First-principles data

| crystal | measured | method | computed band gap [eV] |
|---|---|---|---|
| monoclinic KClO3 | band gap = 8.0 eV (reflection and photoemission yield spectra) | r2SCAN0 | 8.43 |
| BIBO (BiB3O6) | band gap = 4.55 eV (single crystal) | PBE+D3 | 3.86 |